{"compound": "In2Ga5N7", "space_group": "R3m", "method": "r2SCAN meta-GGA", "CBM effective mass [m_0]": 0.12}
{"compound": "N2OTaY", "space_group": "Pmc21", "system": "at the lattice parameters of LaTaN2O", "method": "DFT (PBEsol)", "calculated E_g (direct) [eV]": 1.700, "measured": "unstrained N2OTaY (alloy, Pnma): band gap 2.1 eV (diffuse reflectance)"}
{"compound": "Be2N3SbSi2", "space_group": "C2", "method": "PET-OMAD-S (machine-learned potential)", "formation energy from the elements [eV atom⁻¹]": -0.63}
{"compound": "C6Mo3Si2Ti", "space_group": "P3m1", "system": "-1.5% [0001] uniaxial strain", "method": "MACE-MPA-0 (machine-learned potential)", "lowest optical phonon frequency at Γ (imaginary shown as negative) [1/cm]": -127.4}